Al2BP2As (I-4m2), -1% uniaxial strain along [100] by PET-OMat-S (machine-learned potential) => mean lattice thermal conductivity at 300 K 26.20 W/(m K), lattice thermal conductivity across the c axis at 300 K 30.72 W/(m K), mean lattice thermal conductivity at 300 K with a single isotope of each element 26.33 W/(m K)
calcite-type zinc carbonate, at 6 GPa by PET-MAD-S 1.6 (machine-learned potential) => mean lattice thermal conductivity at 300 K 7.683 W/(m K), lattice thermal conductivity across the c axis at 300 K 7.381 W/(m K), lattice thermal conductivity along the c axis at 300 K 8.289 W/(m K), mean lattice thermal conductivity at 300 K with a single isotope of each element 7.835 W/(m K); vs experimental value: ZnCO3 (R-3c): thermal conductivity 3.47 W/(m K) (polycrystal, 308 K, Birch-type apparatus on machined disks), thermal conductivity 3.31 W/(m K) (polycrystal, 99% dense, 308 K, measured on a machined disk); ZnCO3 (smithsonite, R-3c) at ambient pressure: thermal conductivity 2.56 W/(m K) (298 K)
half-Heusler ZrCoBi by r2SCAN => mean lattice thermal conductivity at 300 K 17.55 W/(m K), mean lattice thermal conductivity at 300 K with a single isotope of each element 17.94 W/(m K); vs experimental value: thermal conductivity 9 W/(m K) (polycrystal, 295 K, less the electrons' part)
GaAl₃P₂As₂ (Amm2, No. 38), at 4 GPa by PET-OMat-S (machine-learned potential) => mean lattice thermal conductivity at 300 K 35.77 W/(m K), mean lattice thermal conductivity at 300 K with a single isotope of each element 36.38 W/(m K)
Al₅BN₆ (P31m, No. 157), +3% uniaxial strain along [0001] by PET-OMat-S+D3(BJ) (machine-learned potential) => mean lattice thermal conductivity at 300 K 105.6 W/(m K), lattice thermal conductivity across the c axis at 300 K 105.3 W/(m K), lattice thermal conductivity along the c axis at 300 K 106.2 W/(m K), mean lattice thermal conductivity at 300 K with a single isotope of each element 106.2 W/(m K)
GaB₂As₃ (Imm2, No. 44) by PET-OMAD-S (machine-learned potential) => mean lattice thermal conductivity at 300 K 65.44 W/(m K), mean lattice thermal conductivity at 300 K with a single isotope of each element 67.81 W/(m K)
ordered CdTe₀.₇₅S₀.₂₅ (P-43m, No. 215) by r2SCAN => mean lattice thermal conductivity at 300 K 4.005 W/(m K), mean lattice thermal conductivity at 300 K with a single isotope of each element 4.052 W/(m K)
BTeF (R3m, No. 160) by rev-vdW-DF2 (remark: doubtful: two programs disagree under rev-vdW-DF2) => mean lattice thermal conductivity at 300 K 9.538 W/(m K), lattice thermal conductivity across the c axis at 300 K 13.44 W/(m K), lattice thermal conductivity along the c axis at 300 K 1.745 W/(m K), mean lattice thermal conductivity at 300 K with a single isotope of each element 9.847 W/(m K)